With MACE-MPA-0 (machine-learned potential), we obtain for MnCo (space group Pm-3m) (+3% uniaxial strain along [001]) a volume of 12 A^3/atom. In the lab, Ni3In (P63/mmc) at ambient pressure shows a band gap of 0 eV (a metal, no gap). With BEEF-vdW, we obtain for Ni3In (space group P6_3/mmc) (at 12 GPa) a calculated Eg of 0.0 eV. With HSE06, we obtain for Mg5ZnSe3Te3 (space group P3m1) ((11-20) in-plane biaxial strain of +1.5%) a unit cell dimension a of 4.389 Å, a unit-cell parameter c of 21.59 Å, a D_calc of 3.772 g/cc, a mean nearest-neighbour (NN) spacing of 2.617 Å, a shortest Zn–neighbor distance in the first coordination shell of 2.491 Å and a largest Zn–ligand distance in the first coordination shell of 2.694 Å. Calculations on InAlSe2 (space group I-42d) with PBEsol yield a CBM effective mass of 0.31 m0.